Calculated properties

CHGNet 0.3.0 (machine-learned potential) predicts that GeS₂ (space group P3₁21) ((0001) in-plane biaxial strain of -1.5%) (remark: without LO-TO splitting) has a top optical phonon of 316 cm-1.
SOGGA predicts that kesterite Ag₂ZnSnTe₄ ((001) in-plane biaxial strain of +1.5%) (remark: without LO-TO splitting) has a top optical phonon of 179 cm-1.
GGA-PBEsol gives LiBaBi (space group P4/nmm) (remark: without LO-TO splitting) a top optical phonon of 324 cm-1.
r²SCAN+D3(BJ) predicts that rhombohedral Bi₂Te₃ (+3% uniaxial strain parallel to [112̄0]) (remark: without LO-TO splitting) has a top optical phonon of 142 cm-1. Experiment gives unstrained Bi2Te3 (R-3m) a highest zone-centre phonon of 134 cm⁻¹ (single crystal, 298 K, A1g Raman mode, bulk, Raman spectroscopy).
HSE gives Ca₂ScNbO₆ (space group Fm3̄m) (remark: without LO-TO splitting) a top optical phonon of 914 cm-1.
r²SCAN+D3(BJ) predicts that NbO₂F (space group Cc) (remark: without LO-TO splitting) has a top optical phonon of 997 cm-1.
r²SCAN gives Cs₃RbCu₂P₂ (space group Pm) ((100) in-plane biaxial strain of -2.4%) (remark: without LO-TO splitting) a top optical phonon of 341 cm-1.
MACE-MPA-0 (machine-learned potential) gives TiMnRhGe (space group F4̄3m) ((001) plane strained biaxially by +1.6%, remaining dimensions unchanged) (remark: without LO-TO splitting) a top optical phonon of 228 cm-1.
r²SCAN predicts that RuCd₂ (space group P4/mmm) (remark: without LO-TO splitting) has a top optical phonon of 228 cm-1.
r²SCAN gives YHgO₆I (space group P312) (remark: without LO-TO splitting) a top optical phonon of 717 cm-1.
GGA-PBEsol gives In2AlGaB2As6 (space group P1) (remark: without LO-TO splitting) a top optical phonon of 613 cm-1.
PET-OMAD-S+D3(BJ) (machine-learned potential) gives LiScCl₄ (space group P2/m) (remark: without LO-TO splitting) a top optical phonon of 384 cm-1.
r²SCAN gives Ti₂NbSi₂ (space group P4/mbm) (+3% uniaxial strain parallel to [110]) (remark: without LO-TO splitting) a top optical phonon of 472 cm-1.
PET-MAD-S 1.6 (machine-learned potential) gives CuPt₄Al₅ (space group P4/m) (remark: doubtful: it relaxed to a cell whose proportions differ from the given one's by over 8%; without LO-TO splitting) a top optical phonon of 353 cm-1.
vdW-DF2 gives Cs2RbTlF4 (space group P2/m) (remark: without LO-TO splitting) a top optical phonon of 227 cm-1.
GGA-PBEsol gives CaMg₆La (space group P6̄m2) (remark: without LO-TO splitting) a top optical phonon of 226 cm-1.
GGA-PBEsol gives ceria (CeO2) (space group Fm-3m) (remark: without LO-TO splitting) a top optical phonon of 435 cm-1. Measurements on CeO2 (Fm-3m) find a highest zone-centre phonon of 465 cm⁻¹ (fluorite).
GGA-PBEsol gives orthorhombic LaYO₃ (P = 6 GPa) (remark: without LO-TO splitting) a top optical phonon of 633 cm-1.
DFT-LDA predicts that Cs₃TaS₄ (space group I4̄3m) (same cell size and shape as Tl₃TaS₄) (remark: without LO-TO splitting) has a top optical phonon of 431 cm-1.
PET-OMAD-S (machine-learned potential) gives Sc₂MoAl₂Ga (space group C2/m) (+3.6% shear, axes [010] and [100]) (remark: without LO-TO splitting) a top optical phonon of 425 cm-1.
GAM gives ZrNi2Si2 (space group I4/mmm) (-0.75% biaxial strain in the (110) plane) (remark: without LO-TO splitting) a top optical phonon of 582 cm-1.
r²SCAN predicts that TiGeO₄ (space group I4̄m2) (remark: without LO-TO splitting) has a top optical phonon of 762 cm-1.
r²SCAN predicts that CdInSbSe (space group R3m) (remark: without LO-TO splitting) has a top optical phonon of 188 cm-1.
GGA-PBEsol predicts that YSc₂InN (space group P4/mmm) (remark: without LO-TO splitting) has a top optical phonon of 482 cm-1.
GAM gives MgSc2GeO6 (space group P-3m1) (+1.6% biaxial strain in the (0001) plane, other dimensions held) (remark: doubtful; without LO-TO splitting) a top optical phonon of 714 cm-1.
PET-OMat-S (machine-learned potential) gives KTlI₂ (space group R3m) (+4.5% [112̄0] uniaxial strain, lateral dimensions fixed) (remark: without LO-TO splitting) a top optical phonon of 92 cm-1.
r²SCAN predicts that Sc4La3BiO12 (space group P1) (+2% biaxial strain in the (001) plane, other dimensions held) (remark: without LO-TO splitting) has a top optical phonon of 663 cm-1.
PET-MAD-S 1.6 (machine-learned potential) gives Ga₂AlN₂As (space group P3m1) (remark: without LO-TO splitting) a top optical phonon of 724 cm-1.
r²SCAN predicts that CaMgPH (space group R3̄m) (remark: without LO-TO splitting) has a top optical phonon of 1178 cm-1.
GGA-PBEsol predicts that BaMg3SnN4 (space group Cm) (remark: without LO-TO splitting) has a top optical phonon of 673 cm-1.
r²SCAN gives Ti₂Sn (space group P6₃/mmc) (remark: without LO-TO splitting) a top optical phonon of 286 cm-1.
HSE predicts that clausthalite (PbSe) (-1.2% uniaxial strain parallel to [111]) (remark: without LO-TO splitting) has a top optical phonon of 39 cm-1. When unstrained PbSe (Fm-3m) is measured, the zone-centre TO phonon is 44 cm⁻¹ (300 K).